Simulation summary

Sc3In2GaN6 (C2/m)
functional: DFT-r2SCAN
remark: doubtful: it includes the strain energy of another functional's geometry
ScInN2–ScGaN2 mixing energy (R-3m endmembers as reference): 22.18 meV atom⁻¹

B2 LiAg
functional: DFT-PBEsol
cell volume per atom: 15.0 Å³/atom
experiment: volume = 15.90 Å³/atom (diffraction)

InBr3 (C2/m)
functional: r2SCAN+D3(BJ)
cell volume per atom: 31.3 Å³/atom
experiment: volume = 30.33 Å³/atom (diffraction)

SnO2 (110) (I-42d), 10.3-Å-thick slab
functional: PBE+D3(BJ)
remark: doubtful: it includes the strain energy of another functional's geometry
surface energy σ: 0.43 J m-2

MgCd2Te3 (11-20) (P3m1), 4.7-Å-thick slab
functional: DFT-PBE
mean nearest-neighbour (NN) spacing: 2.769 Å
film thickness t from the outermost nuclear positions: 2.870 Å
shortest interatomic distance: 2.739 Å

rock salt AlAs (001) (Fm-3m), 10.5-Å-thick slab
functional: DFT-PBEsol
surface energy σ: 0.47 J m-2

MgCdHgS3 (P3m1), Ga substituting for Hg, 1 in 4
functional: DFT-PBEsol
theoretical max. energy gap near EF: 0.811 eV
theoretical HOMO-LUMO energy gap ΔEHL: 0.000 eV

Si2CN4 (Aea2), (100) surface, 8.3 Å film
functional: DFT-PBEsol
ionization potential (IP): 6.55 eV

Pb2HfTiO6 (R3m)
functional: DFT-PBE
formation energy per atom: -2.44 eV/atom

Cd6SSe3Te2 (P3m1), Br_Te (site 2 of 2), substitution level 1/6
functional: optB88-vdW
remark: doubtful: it includes the strain energy of another functional's geometry
substitutional energy: -0.35 eV

In2GaPAs2 (P3m1), In_As^× (next to 4 In), 24-atom supercell
functional: DFT-PBEsol
average nearest-neighbor outward relaxation at the defect site: 0.118 Å
greatest distance moved by any host atom: 0.244 Å

ZrNbC2 (R-3m), Sc substituting for Zr, 14.3% Sc
functional: SCAN
average DOS within approximately ±0.4 eV of the Fermi level: 0.286 states/eV per atom

InGaAl2O6 (R3), H_i^×, 40-atom cell, chemical potentials of the pure elements
functional: SevenNet-l3i5 (machine-learned potential)
formation enthalpy: 1.62 eV

hexagonal GdCl3 (0001), 4.0-Å-thick slab
functional: DFT-r2SCAN
maximum site-projected spin moment: 6.760 Bohr magnetons

Al2PBi (R-3m), Hf substituting for Al, under -1.2% of biaxial strain in the (0001) plane, 12.5% Hf
functional: DFT-PBEsol
unit-cell edge length a: 3.646 Å
c-axis lattice parameter: 21.11 Å
⟨dNN⟩ (dopant site, 3-fold coordination): 2.555 Å
per-atom volume change ΔV/V0: -0.085 %

BAlP2 (R3m), (11-20) surface, 3.5 Å film
functional: DFT-PBEsol
surface energy σ: 0.64 J m-2